[r2SCAN] Sr3SbBO3 (space group P63/mmc): average Sr vibrational frequency ω_av = 125 cm^-1, average Sb vibrational frequency ω_av = 97 cm^-1, average B vibrational frequency ω_av = 883 cm^-1, average O vibrational frequency ω_av = 446 cm^-1
[r2SCAN] LiAlB14 (space group Imma): average Li vibrational frequency ω_av = 195 cm^-1, average Al vibrational frequency ω_av = 319 cm^-1, average B vibrational frequency ω_av = 709 cm^-1
[r2SCAN] Li2MoO3(TeO3) (space group P21/c, #14): average Li vibrational frequency ω_av = 348 cm^-1, average Mo vibrational frequency ω_av = 279 cm^-1, average Te vibrational frequency ω_av = 181 cm^-1, average O vibrational frequency ω_av = 438 cm^-1
[r2SCAN+rVV10] CdSnSbAs (space group Cc, #9): average Cd vibrational frequency ω_av = 97 cm^-1, average Sn vibrational frequency ω_av = 128 cm^-1, average Sb vibrational frequency ω_av = 120 cm^-1, average As vibrational frequency ω_av = 165 cm^-1
[r2SCAN+U] SrMn(PO4)2 (space group P-3, #147): average Sr vibrational frequency ω_av = 97 cm^-1, average Mn vibrational frequency ω_av = 356 cm^-1, average P vibrational frequency ω_av = 632 cm^-1, average O vibrational frequency ω_av = 511 cm^-1
[r2SCAN+rVV10] HfSnSe4 (space group C2/m, #12): average Hf vibrational frequency ω_av = 91 cm^-1, average Sn vibrational frequency ω_av = 120 cm^-1, average Se vibrational frequency ω_av = 142 cm^-1
[r2SCAN] BiScF6 (space group R-3, #148): average Bi vibrational frequency ω_av = 103 cm^-1, average Sc vibrational frequency ω_av = 308 cm^-1, average F vibrational frequency ω_av = 234 cm^-1
[r2SCAN+rVV10] 4Hc-TaSe2 (space group P63mc): ⟨ω_ph⟩ = 163 cm^-1, Debye temperature θ_D from the average phonon frequency = 313 K, width of the largest phonon bandgap = 10 cm^-1, zero-point energy correction = 30.3 meV atom⁻¹, constant-volume specific heat (Cv, 298 K) = 0.208 J/(g K); vs measured: TaSe2 (1T, commensurate CDW (star-of-David), triclinic AC stacking, P-1): Debye temperature 206 K (single crystal, calorimetric, specific heat)